DFT (PBEsol) run on EuIn2Bi2 (P-3m1, #164), (10-10)-oriented surface, 13.9 Å film finished: mean NN distance = 3.071 angstrom, film thickness t from the outermost nuclear positions = 12.15 angstrom, smallest interatomic separation = 2.970 angstrom
DFT (PBEsol) run on Al3GaP2As2 (Pm, #6) finished: volume per atom = 22 Å^3/atom
DFT (PBE) run on bcc V, Hf at a substitutional site, 1 in 32 finished: DOS within ~0.4 eV of EF = 1.629 states/eV per atom
DFT (PBEsol) run on InGaMgO4 (R3m, #160), N incorporated on the O sublattice (next to 3 In and 1 Mg), 6.25% N finished: calculated largest energy gap near the Fermi level = 1.307 eV, calculated ε(lowest unoccupied) − ε(highest occupied) = 0.000 eV
HSEsol run on ordered Ge0.5Si0.5O2 (P21/c, #14), (001)-oriented surface, 4.7 Å film finished: ionisation energy = 9.5 eV
SevenNet-0 (machine-learned potential) run on LaMnAs (P4/nmm, #129), (100)-oriented surface, 8.0 Å film finished: γ_surf = 0.9 J/m2
DFT (PBEsol) run on TaNbAsP (Imm2), (010) surface, 8.5 Å film finished: γ_surf = 2.8 J/m2
DFT (PBE) run on Mn3Co3Pt2 (P4mm, #99), Au incorporated on the Pt sublattice (next to 8 Co and 4 Mn), 25% Au (remark: not the ground state) finished: DOS within ~0.4 eV of EF = 1.038 states/eV per atom, spin polarisation of the electronic states near the Fermi level = -37.52 %, net spin magnetisation per cell = 33.38 Bohr magnetons, maximum local spin moment = 3.560 Bohr magnetons
DFT (PBEsol) run on Li2Fe2PAs (P4mm, #99), neutral Fe-on-As antisite defect, 24-atom cell finished: average outward displacement of the defect's nearest neighbors = -0.004 angstrom, maximum host-atom displacement Δr_max = 0.040 angstrom
DFT (PBE) run on PtZn2 (Fm-3m, #225), Ni incorporated on the Pt sublattice, 1 in 8 finished: a = 5.945 angstrom, doped-site bond distance d_avg, averaged over the 8 nearest neighbours = 2.486 angstrom, lattice volume change on a per-atom basis = -1.669 %
DFT-LDA run on hexagonal MoP, (11-20)-oriented surface, 8.0 Å film finished: γ_surf = 2.9 J/m2
RPBE run on YNbO4 (P2/c), (001) surface, 7.9 Å film finished: ionisation energy = 6.8 eV
DFT (PBE) run on In6PNAs2Sb2 (P1, #1) finished: formation energy referenced to the Cm phases of In3PAsSb and In3NAsSb = 6.132 meV/atom
rev-vdW-DF2 run on SnPt2Se6 (P-3m1), Sb substituting for Se (site 2 of 3), 16.7% Sb finished: DOS within ~0.4 eV of EF = 0.372 states/eV per atom
HSE06@PBE run on Cd2P2O7 (C2/m, #12), neutral vacant O site (site 1 of 3), 33-atom cell finished: calculated largest energy gap near the Fermi level = 3.556 eV, calculated ε(lowest unoccupied) − ε(highest occupied) = 3.556 eV
DFT (PBEsol) run on ordered In2Te2.5S0.5 (Cm, #8) finished: electron effective mass m* = 0.09 m_e
revPBE run on Ta2WPtSi2Ge2 (Pm, #6) (remark: doubtful: it includes the strain energy of another functional's geometry) finished: formation energy referenced to the Pm phases of Ta2WPtSi4 and Ta2WPtGe4 = 18.59 meV/atom
HSE06@PBE run on NaLiAl2Se4 (C2221, #20), (100)-oriented surface, 9.1 Å film finished: EA = 3.2 eV
r2SCAN meta-GGA run on β-Y2Si2O7, Al incorporated on the Si sublattice, 25% Al finished: net spin magnetisation per cell = 1.001 Bohr magnetons, maximum local spin moment = 0.355 Bohr magnetons
PBE+D3 run on ordered In0.75Ga0.25P (Cm, #8), neutral Ga-on-P antisite defect (site 3 of 4), 32-atom cell finished: calculated ε(lowest unoccupied) − ε(highest occupied) = 0.000 eV
HSE06@PBE run on BaCa2S3 (P-3m1, #164), (11-20)-oriented surface, 4.1 Å film finished: EA = 1.6 eV
DFT (PBEsol) run on IrSi (P213, #198), (001)-oriented surface, 7.1 Å film finished: work function = 4.8 eV [lab value: IrSi (Pnma): work function = 5.08 eV (photoemission in UHV)]
DFT (PBEsol) run on V2ZnAl (P4/mmm, #123), (110)-oriented surface, 7.3 Å film finished: γ_surf = 2.0 J/m2
spline MEAM (force field) run on face-centered cubic Ti, (001)-oriented surface, 14.2 Å film finished: γ_surf = 1.5 J/m2 [lab value: Ti (P63/mmc): mean surface energy = 1.7 J/m²]
MACE-MPA-0+D3(BJ) (machine-learned potential) run on InAlO3 (P63/mmc), neutral In vacancy, 30-atom cell, from the pure elements finished: energy of formation = 8.1 eV
DFT (PBEsol) run on HgBa2CuO4 (P4/mmm), La substituting for Ba, 1 in 8 (remark: doubtful) finished: substitutional energy = -1.9 eV
MS2 run on LuNi2B2C (I4/mmm, #139), (100)-oriented surface, 3.4 Å film finished: DOS within ~0.2 eV of EF = 0.475 states/eV per atom
DFT (PBEsol) run on CaPd2As2 (I4/mmm, #139), neutral As-on-Ca antisite defect, 25-atom cell finished: DOS within ~0.4 eV of EF = 0.404 states/eV per atom
DFT (PBEsol) run on ordered KCl0.75Br0.25 (R-3m, #166), under +1% of biaxial strain in the (0001) plane ({111} on the underlying cubic axes) finished: a = 4.511 angstrom, cell parameter along the c axis = 43.36 angstrom
r2SCAN meta-GGA run on Mo4Cr4CN7 (P3m1) (remark: doubtful) finished: DOS within ~0.4 eV of EF = 0.544 states/eV per atom
MACE-MPA-0+D3(BJ) (machine-learned potential) run on monoclinic Cu2GeS3, (010)-oriented surface, 11.3 Å film finished: γ_surf = 0.7 J/m2
WC run on Sc2InN3 (Immm, #71), (001)-oriented surface, 19.2 Å film (remark: doubtful: it includes the strain energy of another functional's geometry) finished: γ_surf = 2.9 J/m2